crystal, space group, case, functional, remark, result, experiment
monoclinic Pt3ZrSi4, "Pm, No. 6", -3% biaxial strain in the (001) plane, WC, -, density of states within about 0.2 eV of the Fermi energy 0.516 states/eV per atom, -
orthorhombic Ni7Fe3Mn2, "Fmmm, No. 69", +0.5% biaxial strain in the (001) plane, LDA, -, net spin moment 1.38 Bohr magnetons per atom, -
Pd, Fm-3m, -, LDA, -, elastic modulus C44 80.95 GPa, "C44 71.73 GPa (single crystal, 300 K)"
tetragonal Ti3SrBa2O9, "P4/mmm, No. 123", -3% uniaxial strain along [100], PBEsol, -, mean atomic volume 12.1 Å³/atom, -
trigonal NiCdO2, "P3m1, No. 156", -, MACE-MPA-0 (machine-learned potential), doubtful: it relaxed to a cell whose proportions differ from the given one's by over 8%, mean atomic volume 14.5 Å³/atom, -
CaF2-type Ga2Pt, -, -, r2SCAN, doubtful, Debye characteristic temperature from elastic data 179.7 K, -
rhombohedral Tl2O3, "R-3c, No. 167", -, LDA, -, E_form -0.85 eV/atom, Tl2O3 (Ia-3): formation enthalpy -390 kJ/mol (298 K)
monoclinic ordered InP0.875As0.125, "Cm, No. 8", -2% biaxial strain in the (010) plane, PBE, -, computed min. direct gap 0.352 eV, -
trigonal Al3NSb2, "P3m1, No. 156", -2.4% biaxial strain in the (0001) plane, MACE-MPA-0 (machine-learned potential), doubtful: it relaxed to a cell whose proportions differ from the given one's by over 8%, mean atomic volume 21.2 Å³/atom, -
In10GaPb, C2, -, AM05, -, mean atomic volume 26.0 Å³/atom, -
tetragonal Al8Cr4Lu, "I4/mmm, No. 139", -, PBE, -, maximum site-projected spin moment 0.850 μB, -
Sn4Ge3Si3, Imm2, -1.5% uniaxial strain along [001], GFN1-xTB (tight binding), -, strain energy E_s 0.914 meV atom⁻¹; σ_uniaxial (tensile > 0) -0.660 GPa, -
orthorhombic Ni2SrC2, "Fddd, No. 70", -, PBE, -, mean atomic volume 12.4 Å³/atom, -
orthorhombic PtPd2Fe, "Pmmm, No. 47", +0.8% uniaxial strain along [010], PBEsol, -, net spin moment 0.99 Bohr magnetons per atom, -
tetragonal NbBa2ScO6, "P4/mmm, No. 123", -, PET-MAD-S 1.6 (machine-learned potential), -, mean atomic volume 14.0 Å³/atom, -
AgInCuSn, Pm, at 3 GPa, PBEsol, -, density of states within about 0.2 eV of the Fermi energy 0.337 states/eV per atom, -